First-principles data

With AMSET without the carriers' screening of phonons (r²SCAN's bands fitted to HSE06's, with spin-orbit coupling), we obtain for wurtzite-stannite Cu2HgSiS4 a μh (AMSET, 300 K) of 16 cm²/Vs, a Seebeck coefficient calculated with AMSET at 300 K and a hole concentration of 10¹⁹ cm⁻³ of 341 μV K⁻¹, a second-best-axis μp at 300 K computed with AMSET of 10 cm²/Vs, a Fröhlich scattering rate for holes in the pristine material at 300 K of 100.3 per ps, a fraction of hole scattering due to polar phonons in the pure crystal at 300 K of 96 % and a σ (p = 10¹⁹ cm⁻³, 300 K, AMSET) of 19 S/cm. With derived from AMSET without the carriers' screening of phonons (r²SCAN's bands fitted to HSE06's, with spin-orbit coupling), and from the phonons' Boltzmann equation (r²SCAN+rVV10), we obtain for the barium indium selenide BaIn4Se7 [Pmn21, No. 31] an n-type zT_max at 900 K with κ_lat extrapolated from 300 K of 0.7. With r²SCAN+rVV10, we obtain for the (201) surface plane of monoclinic BaBiO3 [C2/m, No. 12] a γ_surf of 0.79 J/m². With r2SCAN meta-GGA, we obtain for CuZn2AlSe4 [I-4] a B0 of 69 GPa. With r2SCAN meta-GGA, we obtain for BaRh2Zn3 intermetallic [Cmcm, No. 63] a crystallographic density Dx of 7.71 g/cm³, a decomposition energy (negative if stable) of -12 meV per atom, an E_coh per atom of 3.32 eV atom⁻¹ and a D(EF) of 0.36 per eV per atom. With Boltzmann equation in the hybrid HSE06, we obtain for the erbium silver telluride ErAgTe2 [P-421m, No. 113] (temperature: 300) an average κL at 300 K (HSE06, BTE) of 1.23 W/m-K, a smallest principal value of the HSE06 BTE lattice thermal conductivity tensor at 300 K of 1.22 W/m-K, a highest-to-lowest directional ratio of lattice thermal conductivity κl at 300 K obtained by solving the BTE with HSE06 of 1.01, an average phonon linewidth-to-frequency ratio at 300 K from the Boltzmann transport equation with HSE06 of 4.70 % and a fractional contribution of the wave-like channel to κph at T = 300 K (BTE, HSE06 force constants) of 12.00 %. With r²SCAN+rVV10, from the optical spectrum, we obtain for AuCu3-type ThSn3 a free-carrier plasma frequency ωp of 7.44 eV. Calculations on hexagonal ErInO3 (temperature: 300, mass of: Er, mass: 45.0) with Boltzmann equation in r²SCAN, with Er's mass set to 45 yield an off-diagonal share of the phonon thermal conductivity at 300 K from r2SCAN Boltzmann transport with one atomic species assigned a different mass of 5.10 %, a 4-phonon to total scattering rate ratio τ_4ph⁻¹/τ_tot⁻¹ for heat-carrying modes with one element's mass rescaled (phonon BTE, r2SCAN, 300 K) of 3.0 %, a mean free path Λ50 at which the normalized cumulative κ_lat reaches 0.5 (r²SCAN BTE, one element's mass modified, T = 300 K) of 69.8 nm, a lattice thermal conductivity along the a axis at 300 K from the Boltzmann transport equation in r2SCAN with the atomic mass of one element changed of 12.33 W/m-K, a κl,b (300 K, BTE, r2SCAN, mass substitution on one element) of 12.33 W/m-K and a lattice thermal conductivity along the c axis at 300 K (BTE, r2SCAN, one element's mass modified) of 12.72 W/m-K. Calculations on Co3Pd4 intermetallic [R-3m, No. 166] (gap: HSE06, wavelength: 365, period: 100, width: 30, height: 150) with Meep, on PBEsol yield a wire-grid extinction ratio (ER) at λ = 365 nm of 25.5 dB and a pass-axis transmittance of the wire grid at 365 nm of 71 %. With HSE06 hybrid DFT, we obtain for double perovskite Gd2ZnTiO6 a computed smallest direct gap of 4.81 eV and a computed band gap with SOC of 4.80 eV. When it is measured, the band gap is 3.8 eV (powder, diffuse reflectance). With r²SCAN+U, we obtain for the lead manganese chromium oxide Pb2Mn2CrO9 [P-1, No. 2] an elastic shear modulus of 34 GPa and a Young's modulus of 88 GPa. Calculations on the hafnium silicide Hf5Si4 [P41212, No. 92] with r2SCAN meta-GGA yield a ratio of the two largest principal plasma energies (smaller/larger) of 1, an integrated solar absorptance A_sol of an optically flat surface of 48 %, a daylight transmittance at a film thickness of 10 nm of 25 %, a Q_LSP (−ε′/ε″) at 633 nm of 0.00, a reflectance (633 nm) of 48 % and a reflectivity difference ΔR between polarisations at λ = 633 nm of 2 points. With r²SCAN+rVV10, with independent particles, we obtain for Tb2MgNi2 [P4/mbm] an extinction coefficient k of the film at 365 nm of 2.85 and a film refractive index at 365 nm of 1.51. With r²SCANh, we obtain for BaGa2SiS6 [P1, No. 1] a net spin moment of 0.00 μB per atom. With HSE06 hybrid DFT, we obtain for Sc2Si2O7 [P21/m] a computed band gap of 6.57 eV. Calculations on HoMnAl intermetallic [Imma, No. 74] with r²SCAN+DMFT at 600 K with a fixed double counting yield a relative change in resistivity for a tenfold reduction in the assumed scattering rate of 9 %, a paramagnetic PF (DMFT, 600 K) of 0.0 μW/(cm K²) and a paramagnetic DMFT electronic thermal conductivity at 600 K of 9.8 W/m-K. With r2SCAN meta-GGA, we obtain for Np [Pnma, No. 62] a net spin moment of 0.00 μB per atom. With r2SCAN meta-GGA, we obtain for the scandium rhodium selenide Sc7Rh2Se2 [Imm2, No. 44] an elastic shear modulus of 41 GPa and a Young's modulus of 106 GPa. Calculations on the magnesium vanadium oxide Mg6VO8 [I4/mmm, No. 139] with r²SCAN+U yield a crystallographic density Dx of 3.64 g/cm³ and a decomposition energy (negative if stable) of 25 meV per atom. With r2SCAN meta-GGA, we obtain for Mo6Fe11C5 [C2/m] an elastic shear modulus of 94 GPa and a Young's modulus of 245 GPa. With r²SCAN+rVV10, from the optical spectrum, we obtain for GaSnBi intermetallic [Pnma, No. 62] a free-carrier plasma frequency ωp of 6.19 eV. With HSE06 hybrid DFT, we obtain for the zinc indium gallium oxide Zn2InGaO5 [P63/mmc, No. 194] a mean atomic volume of 11.8 Å³ per atom. With GGA-PBEsol, we obtain for Ni3RhGa4 intermetallic [R3, No. 146] a mean atomic volume of 12.7 Å³ per atom. With r²SCAN with independent particles and HSE06's gap, where absorption reaches 1 per μm, we obtain for spinel MgSc2Se4 [Fd-3m] (gap: HSE06, wavelength: 589, thickness: 500) (remark: 0.41 eV above the gap) an absorption onset (α = 1 μm⁻¹) of 2.44 eV. Calculations on the aluminum selenide AlSe [P63/mmc, No. 194] with r²SCAN+rVV10 yield a lattice thermal conductivity along the most conductive direction at 300 K (BTE, r2SCAN) of 35.22 W/m-K. With r²SCAN+rVV10, we obtain for ordered Mg0.5Cd0.5SnAs2 [I-4, No. 82] an elastic shear modulus of 25 GPa and a Young's modulus of 65 GPa. With r2SCAN meta-GGA, we obtain for the (211) surface of TiIrBe2 [Fm-3m] a γ_surf of 2.48 J/m². With r²SCAN+U, we obtain for the strontium manganese hafnium oxide Sr2MnHfO6 [I4/m, No. 87] a crystallographic density Dx of 6.83 g/cm³ and a decomposition energy (negative if stable) of -2 meV per atom. Calculations on MgAg6In2 intermetallic [P42/mnm, No. 136] with r2SCAN meta-GGA yield a net spin moment of 0.00 μB per atom. With HSE06 hybrid DFT, we obtain for the thallium niobium chloride Tl2Nb3Cl9 [C2/m, No. 12] a computed smallest direct gap of 1.52 eV. Calculations on Li4FeSi2O7 [Cc, No. 9] with HSE06, on the structure from r²SCAN+U, of the electrons alone, at long wavelengths yield a Δn of 0.035 and an optical index n of 1.655. Calculations on ordered CdSe0.75S0.25 [R3m, No. 160] with r2SCAN meta-GGA yield a mean atomic volume of 27.9 Å³ per atom.